Simulation summary

NaCl-type KBr, -1.5% [111] uniaxial strain / DD-RSH-CAM / calculated minimum direct band gap: 7.615 eV [experiment: unstrained KBr (Fm-3m): band gap 7.4 eV]
monoclinic Sn5SiC4 in No. 8, at a pressure of 4 GPa / DFT (r2SCAN) / cell parameter a: 10.35 Å / cell parameter along the b axis: 3.472 Å / length of lattice vector c: 9.726 Å / mass per unit volume: 6.718 g/cm^3 / mean NN distance: 2.029 Å / shortest Si–neighbor distance in the first coordination shell: 2.756 Å
triclinic C14H18Br2N2Pd in No. 2, at a pressure of 2 GPa / r2SCAN+D3(BJ) / cell parameter a: 6.961 Å / cell parameter along the b axis: 7.599 Å / length of lattice vector c: 7.793 Å / mass per unit volume: 2.407 g/cm^3 / mean NN distance: 1.228 Å / shortest C–neighbor distance in the first coordination shell: 1.080 Å [experiment: C14H18Br2N2Pd (P-1): a = 7.746, b = 7.879, c = 7.913 Å (single crystal, 100 K, single-crystal X-ray diffraction, on the paper's own axes)]
orthorhombic In2Al3P4Sb in No. 44, using the In2Al3As4Sb cell parameters / DFT (r2SCAN) / Debye temperature derived from elastic moduli: 363.0 K
Mo3P2 in P4/mbm / WC (remark: doubtful: it includes the strain energy of another functional's geometry) / formation energy per atom: -0.34 eV atom⁻¹
Sr2ZrIrO6 in C2/m / r2SCAN+D3(BJ) / average DOS within approximately ±0.2 eV of the Fermi level: 0.341 states/eV per atom / degree of spin polarisation around E_F: -90.67 % / maximum atom-resolved spin moment: 0.523 μ_B
SnReSe4 in P2/m / r2SCAN+rVV10 / magnetization M: 0.31 μB per atom
cubic K3SbO4 in No. 218, (001) biaxial strain, ε = -4.5% / BLYP+D3 / conduction-band effective mass: 0.49 m_e
tetragonal Mg2SiO4 in No. 122 / rigid-ion Morse (force field) / mean atomic volume: 11.6 A^3/atom [experiment: Mg2SiO4 (Pnma): volume 10.37 Å³/atom (diffraction)]
tetragonal CaPdAl2Ge in No. 107 / GAM / mean atomic volume: 19.0 A^3/atom
Ti2W2N3 in I4/mmm / DFT-LDA (remark: doubtful: it includes the strain energy of another functional's geometry) / formation energy per atom: -1.36 eV atom⁻¹
tetragonal AgInCdSiSe4 in No. 82 / hybrid DFT (HSE06) / conduction-band effective mass: 0.40 m_e
trigonal YbZn2P2 in No. 164 / DFT-LDA (remark: doubtful: the average over energy may be far from the value at the Fermi level itself, and can even change the other way) / average DOS within approximately ±0.2 eV of the Fermi level: 0.691 states/eV per atom
cubic Ba2CaUO6 in No. 225 / LAK (remark: doubtful) / m_h* (harmonic average over directions): 1.763 m_e
rhombohedral Ti3Nb2V2N7 in No. 160, at a pressure of 5 GPa / SevenNet-l3i5 (machine-learned potential) / mean atomic volume: 9.6 A^3/atom
rhombohedral AlAgF6 in No. 148, -1% [0001] uniaxial strain / AM05 / mean atomic volume: 12.0 A^3/atom
Rb2KCu3Bi2 in R-3m, on the lattice of Rb2KCu3Sb2 / hybrid DFT (HSE06) / calculated minimum direct band gap: 1.809 eV / 50th-percentile optical transition energy: 3.550 eV
rhombohedral RhBO3 in No. 167 / DFT-LDA / mean atomic volume: 8.6 A^3/atom
LiTmSe2 in R-3m / DFT (PBEsol) / magnetization M: 0.45 μB per atom
FeSnAl in I4mm, on the lattice of FeGaAl / HSE03 / magnetization M: 0.33 μB per atom
trigonal In2Se in No. 164 / optPBE-vdW / average DOS within approximately ±0.2 eV of the Fermi level: 0.242 states/eV per atom
orthorhombic BaOsN3 in No. 26 / DFT (r2SCAN) / mean atomic volume: 18.8 A^3/atom
rhombohedral CuSnBi in No. 166, at a pressure of 3 GPa / DFT-LDA (remark: doubtful) / average DOS within approximately ±0.2 eV of the Fermi level: 0.358 states/eV per atom
trigonal SnPt2S3Se3 in No. 156 / r2SCAN+rVV10 / calculated band gap: 0.84 eV
Ta3V3In2 in I4mm / DFT (PBEsol) / wavenumber of the lowest-lying optical phonon at the Brillouin zone centre (negative if imaginary): 90.65 1/cm
hexagonal NaNbS2 in No. 187 / hybrid DFT (HSE06) / calculated minimum direct band gap: 1.842 eV / shear modulus (VRH average): 48.42 GPa / Hill Young's modulus E_H: 122.0 GPa / C11: 179.5 GPa / C12: 53.16 GPa / C13: 35.07 GPa
monoclinic Fe2TeSeS2 in No. 6, (100) biaxial strain, ε = +1% / DFT (r2SCAN) / average DOS within approximately ±0.2 eV of the Fermi level: 0.097 states/eV per atom / energy relative to the unstrained structure: 2.510 meV per atom / mean in-plane stress σ_∥ (positive = tensile): 2.595 GPa
tetragonal Y2Ni3SnGe4 in No. 115, using the Y2Ni3AlGe4 cell parameters / hybrid DFT (HSE06) / calculated band gap: 0.00 eV
Heusler-type Mn3Si, +0.5% [111] uniaxial strain / DFT-LDA / average DOS within approximately ±0.2 eV of the Fermi level: 1.220 states/eV per atom / mean Fermi velocity ⟨v_F⟩: 1.721 10⁵ m/s / degree of spin polarisation around E_F: 46.19 % / maximum atom-resolved spin moment: 1.629 μ_B / energy relative to the unstrained structure: 0.305 meV per atom / applied uniaxial stress (σ > 0 for tension): 1.769 GPa [experiment: unstrained Mn3Si (D0_3, Fm-3m): ordered moment 1.72 μB (for Mn, 4.2 K, C site)]
monoclinic NbPt3S8 in No. 12 / SOGGA (remark: doubtful: it includes the strain energy of another functional's geometry) / formation energy per atom: -0.50 eV atom⁻¹
cubic MoNi7 in No. 225 / LDA (VWN) / calculated band gap: 0.00 eV
cubic TiBi in No. 198, using the ZrBi cell parameters / PET-OMAD-S (machine-learned potential) / shear modulus (VRH average): 15.37 GPa / Hill Young's modulus E_H: 42.06 GPa / C11: 95.78 GPa / C12: 31.83 GPa / C44: 8.96 GPa / Poisson's ratio from the Hill-averaged bulk and shear moduli: 0.368